{"compound": "SiC", "space_group": "Pnnm, no. 58", "method": "r2SCAN", "remark": "without LO-TO splitting", "highest zone-center phonon frequency [cm-1]": 912, "expt.": "SiC (3-layer polytype, F-43m): highest zone-centre phonon = 795 cm⁻¹ (Raman)"}
{"compound": "VWCN", "space_group": "P3m1", "method": "r2SCAN", "lattice constant a [Å]": 2.839, "lattice constant c [Å]": 5.488, "density [g/cm³]": 11.31, "mean distance to the nearest neighbour [Å]": 2.128, "shortest distance from N to its first shell of neighbours [Å]": 2.134, "longest distance from N to its first shell of neighbours [Å]": 2.153}
{"compound": "ordered Mg0.5Hg0.5Te", "space_group": "P-4m2, no. 115", "method": "r2SCAN", "lattice thermal conductivity across the c axis at 300 K [W/(m K)]": 1.723, "lattice thermal conductivity along the c axis at 300 K [W/(m K)]": 1.289}
{"compound": "LaAl2LuO6", "space_group": "P3m1, no. 156", "method": "mTASK", "hole mass (harmonic mean over directions) [m_e]": 1.686}
{"compound": "antifluorite Li2Te", "system": "-1.5% isotropic strain within the (001) plane", "method": "PBEsol", "static dielectric constant": 8}
{"compound": "Ba3Bi2", "space_group": "R-3, no. 148", "method": "PBEsol", "remark": "without LO-TO splitting", "highest zone-center phonon frequency [cm-1]": 104}
{"compound": "MnP-type VS", "system": "-0.5% isotropic strain within the (001) plane", "method": "PBEsol+DMFT", "calculated band gap [eV]": 0.0}
{"compound": "Ca2Zn2SiAs", "space_group": "P-6m2, no. 187", "method": "r2SCAN", "volume [Å³/atom]": 21}